Simulation summary

crystal & symmetry & system & observed & theory & remark & result \\
\hline
Fe3Pt3Sb2As & P-6 & - & - & MACE-MPA-0 (machine-learned potential) & doubtful: it relaxed to a cell whose proportions differ from the given one's by over 8% & volume per atom 16.7 A^3/atom \\
InAl2As2Sb & Imm2 & (100) surface, 6.3 Å film & - & LDA & - & IP 5.06 eV \\
Ga2 Se1 Te1 & #186 & - & GaTe0.5Se0.5 (alloy, monoclinic, C2/m): band gap 1.8 eV (nanostructure, photoluminescence) & LDA & - & calculated widest band gap in the vicinity of the Fermi level 0.424 eV; calculated HOMO-LUMO gap 0.424 eV \\
Pb1 Se3 Sn2 & #164 & (11-20) slab, thickness t = 4.2 Å & - & PET-MAD-S 1.6 (machine-learned potential) & - & surface energy γ 0.18 J/m2 \\
Ca1 Cd1 O8 S2 & #38 & - & - & HSE06@PBE & - & calculated minimum direct energy gap 6.074 eV \\
chalcopyrite copper indium telluride & - & (110) slab, thickness t = 4.4 Å & - & LDA & - & IP 5.00 eV \\
AgGaBr4 & C2/m & sheet, 2 layers & - & HSE06@PBE & - & E_vac − E_CBM 4.58 eV \\
stishovite (silica) & - & (100) slab, thickness t = 4.2 Å & SiO2 (amorphous): mean surface energy 0.26 J/m² (siloxane (Si-O-Si) surface) & PBEsol & - & surface energy γ 1.54 J/m2 \\
Ge3 Y1 & #63 & (001) slab, thickness t = 5.8 Å & - & PBEsol & - & average DOS within approximately ±0.2 eV of the Fermi level 0.563 states/eV per atom \\
tetragonal Fe2B & I4/mcm & (101) surface, 4.8 Å film & Fe2B (I4/mcm): work function 3.3 eV & PBEsol & - & WF 4.44 eV \\
2H-zinc sulfide & - & (10-10) slab, thickness t = 9.8 Å & bulk ZnS (2H, P63mc): band gap 3.91 eV (2 K, gap at Gamma) & HSE06@PBE & - & calculated Eg 3.51 eV \\
PdAu & - & (11-20) film, about 7 Å thick ({110} on the underlying cubic axes), with Ni for the outermost Pd & - & PBEsol & doubtful & average DOS within approximately ±0.2 eV of the Fermi level 0.909 states/eV per atom \\